In experiments on KEuO2 (R-3m), the density is 5.47 g/cm³ (α-NaFeO2 type, powder, directly measured, not X-ray density).
Q: What does r2SCAN meta-GGA give for KEuO2 (space group R-3m)?
A: The D_calc is 5.49 g/cm^3, the energy above the lowest-energy combination of other phases is -162 meV/atom and the E_coh per atom is 4.74 eV atom⁻¹.

Task: estimate the r2SCAN linear response, Monte Carlo result for Ca3Fe2O5Br2 (space group Imm2).
Answer: T_N (linear response) 629 K

Q: What does r2SCAN meta-GGA give for CaO4 (space group P4_2/n)?
A: The maximum local magnetic moment is 0.33 μB, the Js is 0.34 T and the E(lowest non-FM order) − E(FM) is 1.4 meV per magnetic atom.

Task: estimate the r2SCAN+U result for Cr2CsF5 (space group C2/c).
Answer: computed band-gap energy 2.06 eV

Q: What does r2SCAN+U give for La4Ni3O12 (space group R-3)?
A: The ΔEf is -2.36 eV atom⁻¹.

Task: estimate the r2SCAN meta-GGA result for GaPaRu2 (space group P6_3/mmc).
Answer: magnetic moment 0.00 μ_B/atom

Q: What does PBEsol+DMFT at 600 K with a fixed double counting give for CaNiGeH (space group P4/nmm) (double counting: fixed, kelvin: 600)?
A: The minimum of the magnetic-ion character at the VBM and at the CBM (DMFT, 0 if gapless or if the gap is set by a wide band) is 0.0 %.

Q: What does r2SCAN meta-GGA give for CuSiO3 (space group Pmma)?
A: The bulk modulus B0 is 46 GPa.

Q: What does r2SCAN meta-GGA give for F6Li2Ti (space group P-31m)?
A: The magnetic moment is 0.00 μ_B/atom.

Task: estimate the r2SCAN+rVV10 result for quaternary Heusler AlCrTiV.
Answer: maximum local magnetic moment 2.95 μB, Js 0.00 T and absolute spin polarisation at the Fermi level 100 %

Q: What does PBE+U give for Ni3O4 (space group Cmmm)?
A: The magnetic moment is 0.00 μ_B/atom.

Task: estimate the r2SCAN+U result for CoLi2NiO4 (space group C2/m).
Answer: maximum local magnetic moment 1.57 μB, Js 0.00 T and E(lowest non-FM order) − E(FM) -16 meV per magnetic atom

Q: What does r2SCAN+rVV10 give for Cl5CsTc (space group C2/m)?
A: The computed Eg^dir is 0.57 eV.

Task: estimate the r2SCAN meta-GGA result for H2MgO4Si (space group P2_1/c).
Answer: ε_elec from r2SCAN 3.05

Task: estimate the r2SCAN meta-GGA result for BrCs2Hg2I5 (space group P1) (spin polarization neglected).
Answer: computed Eg^dir 2.42 eV

Q: What does r2SCAN meta-GGA give for GdNiP (space group I4_1md)?
A: The bulk modulus B0 is 130 GPa.

Q: What does r2SCAN+rVV10 give for IrTe2 (space group P-3m1)?
A: The magnetic moment is 0.00 μ_B/atom.

Experimentally, AlO4P (phase not stated) has a density of 2566 kg/m³ (298 K).
Q: What does r2SCAN meta-GGA give for AlO4P (space group P3_121)?
A: The D_calc is 2.14 g/cm^3, the energy above the lowest-energy combination of other phases is 11 meV/atom and the E_coh per atom is 5.91 eV atom⁻¹.

In experiments on NiO6Sr2Te (monoclinic distorted perovskite, C2/m), the density is 6.15 g/cm³ (X-ray density, X-ray diffraction).
Task: estimate the r2SCAN meta-GGA result for NiO6Sr2Te (space group I4/m).
Answer: D_calc 6.15 g/cm^3, energy above the lowest-energy combination of other phases -35 meV/atom and E_coh per atom 4.89 eV atom⁻¹

Q: What does DFT (PBE) give for OsW3 (space group Pm-3n)?
A: The ΔEf is 0.05 eV atom⁻¹.

Q: What does r2SCAN meta-GGA give for BaGe2Ir2 (space group I4/mmm)?
A: The ΔEf is -0.70 eV atom⁻¹.

Q: What does r2SCAN+rVV10 give for S5SnTi2 (space group C2/m)?
A: The D_calc is 3.57 g/cm^3 and the E_coh per atom is 4.81 eV atom⁻¹.

Task: estimate the r2SCAN meta-GGA result for UOs (space group I213).
Answer: computed band-gap energy 0.00 eV

Q: What does r2SCAN meta-GGA give for InPt2Zr2 (space group P4_2/mnm)?
A: The ΔEf is -1.06 eV atom⁻¹.

Task: estimate the r2SCAN+rVV10 result for Ac3BiTe6 (space group R-3c).
Answer: D_calc 7.57 g/cm^3, energy above the lowest-energy combination of other phases 88 meV/atom and E_coh per atom 4.34 eV atom⁻¹

As measured, O3TiY (Pnma) has a saturation moment per atom of 0.16 μB (orthorhombic GdFeO3-type perovskite, single crystal, magnetometry).
Q: What does DFT (PBE) give for perovskite O3TiY (space group Pnma)?
A: The magnetic moment is 0.20 μ_B/atom.

Q: What does DFT (PBE) give for KCr3Se3 (space group P63/m)?
A: The ΔEf is -0.67 eV atom⁻¹.

Task: estimate the r2SCAN+rVV10 result for S10Sn2Te2Zr5 (space group Pm) (spin polarization neglected).
Answer: D_calc 4.37 g/cm^3 and E_coh per atom 5.24 eV atom⁻¹

Task: estimate the r2SCAN meta-GGA result for BeGa2Te4 (space group I-4).
Answer: atomic volume 28.9 Å3/atom

Q: What does r2SCAN+rVV10 give for BaMg2N2 (space group I4/mmm)?
A: The D_calc is 4.55 g/cm^3 and the E_coh per atom is 3.91 eV atom⁻¹.

Q: What does r2SCAN+rVV10 give for AsMg3Sb (space group P3m1)?
A: The magnetic moment is 0.00 μ_B/atom.

Q: What does r2SCAN meta-GGA give for AlCuS2 (space group P-4m2)?
A: The ε_elec from r2SCAN is 5.96.